* Mg30CdZnO32 (P4/mmm): r2SCAN meta-GGA average Bader charge of Mg 1.74 e, average Bader charge of Cd 1.21 e, average Bader charge of Zn 1.30 e, average Bader charge of O -1.71 e
* MgMn6Nb4O18 (P3): r2SCAN+U effective density of states for holes at T = 300 K 5e+20 cm⁻³, energy separation to the next valence band of the same spin 0.27 eV, absolute VBM↑–VBM↓ separation 0.11 eV
* ScZrZn6 (P-6m2): r2SCAN meta-GGA average QTAIM atomic volume of Sc 11.4 Å^3, average QTAIM atomic volume of Zr 15.2 Å^3, average QTAIM atomic volume of Zn 16.9 Å^3
* Ca2CuAu4Ge3 (P-4m2): r2SCAN meta-GGA 4p-projected electron count per Ge site in the occupied bands 3.4, occupied Ge 4p band center relative to the Fermi level -3.40 eV
* K2MnRh2S6 (C2/m): r2SCAN meta-GGA electron effective mass for density of states calculations 5.3 mₑ, N_c at 300 K 3.1e+20 cm⁻³, E(next same-spin CB) − E(lowest CB) 0.01 eV, m_h* 1.4 mₑ, hole density-of-states effective mass 2.8 mₑ, effective density of states for holes at T = 300 K 1.2e+20 cm⁻³
* SrSnGe (P3m1): r2SCAN meta-GGA ρλ product along the least favorable axis 377 ×10⁻¹⁶ Ω m²
* C11H10BF2IN2 (P-1): r2SCAN+rVV10 shifted to the HSE06 gap refractive index in the long-wavelength limit 1.99, electronic dielectric constant 3.97, n(589 nm) 2.44, Δn (long-wavelength limit) 0.838, birefringence (λ = 589 nm) 1.724, energy at which direct absorption first reaches 1 per micrometre 2.40 eV
* Ta2NbTe4Se2 (P3m1): r2SCAN+rVV10 principal EFG component V_zz at the Nb site -7.94 ×10²¹ V/m², EFG asymmetry parameter η at the Nb site 0.00, unsigned quadrupole coupling constant (QCC) of Nb 61.4 MHz, max. NQR freq. (Nb) 10.2 MHz
* KCuFe(PO4)2 (P2_1/c): r2SCAN+U electron effective mass for density of states calculations 19 mₑ, N_c at 300 K 2e+21 cm⁻³, E(next same-spin CB) − E(lowest CB) 0.00 eV, m_h* 16 mₑ, hole density-of-states effective mass 10 mₑ, effective density of states for holes at T = 300 K 8.3e+20 cm⁻³
* SrPtGeSi (Cmcm): r2SCAN meta-GGA ε′(633 nm) -1.2, imaginary part of the dielectric function at 633 nm 10
* Ta2NiS4 (P-3m1): r2SCAN+rVV10 3d-projected electron count per Ni site in the occupied bands 8.7, occupied Ni 3d band center relative to the Fermi level -2.63 eV, 5d-projected electron count per Ta site in the occupied bands 4.0, occupied Ta 5d band center relative to the Fermi level -3.67 eV, 3p-projected electron count per S site in the occupied bands 4.5, occupied S 3p band center relative to the Fermi level -4.65 eV
* CuMnAm2O6 (P2_1/c): r2SCAN+U formation energy per atom -2.42 eV/atom
* PdCu4 (P42/m): r2SCAN meta-GGA (remark: metallic, and in good metals electrons carry most of the heat) ratio of bulk modulus to shear modulus 3.29, speed of longitudinal sound waves 4.90 km/s, shear wave velocity 2.28 km/s, average acoustic velocity 2.57 km/s, Debye temperature 332 K, lower limit of lattice thermal conductivity 0.99 W m-1 K-1
* C8H8Cl2O6 (P2_1/c): r2SCAN+rVV10 elastic constant C11 90.8 GPa, elastic constant C12 6.6 GPa, elastic constant C13 8.0 GPa, elastic constant C22 34.7 GPa, elastic constant C23 7.0 GPa, elastic constant C33 21.3 GPa
* AgMg5S6 (C2/m): r2SCAN meta-GGA average QTAIM atomic volume of Ag 16.6 Å^3, average QTAIM atomic volume of Mg 5.7 Å^3, average QTAIM atomic volume of S 28.3 Å^3
* ordered Ba0.8Sr0.2Te (R-3m): r2SCAN meta-GGA r2SCAN E_g w/o SOC 1.95 eV
* LiSeH·H2O (C2/m): r2SCAN+rVV10 energy separation between the two highest valence bands 0.15 eV
* Zr6NiBi2 (P-62m): r2SCAN meta-GGA 6p-projected electron count per Bi site in the occupied bands 3.6, occupied Bi 6p band center relative to the Fermi level -3.51 eV
* LaCo4Ga (P6/mmm): r2SCAN meta-GGA largest local spin moment inside an integration sphere 1.78 μ_B [measured: LaCo4Ga (alloy, P6/mmm): ordered moment = 1.2 μB (for Co, 293 K, neutron powder diffraction)]
* MgFeTi(PO4)3 (R3c): r2SCAN+U formation energy per atom -2.65 eV/atom
* MnPdTe6 (R-3): r2SCAN+rVV10 μ_0M 0.14 T, spin polarization at E_F -14 %
* BaCeO3 (Imma): r2SCAN meta-GGA energy offset of the second conduction band from the first 0.00 eV, m_h* 1.7 mₑ, hole density-of-states effective mass 1.9 mₑ, effective density of states for holes at T = 300 K 6.7e+19 cm⁻³, energy separation between the two highest valence bands 0.00 eV
* MoNi2Rh (Pmmn): r2SCAN meta-GGA average QTAIM atomic volume of Mo 12.8 Å^3, average QTAIM atomic volume of Ni 11.0 Å^3, average QTAIM atomic volume of Rh 14.9 Å^3
* MgMnAu2 (Fm-3m): r2SCAN meta-GGA μ_0M 0.74 T, spin polarization at E_F -26 %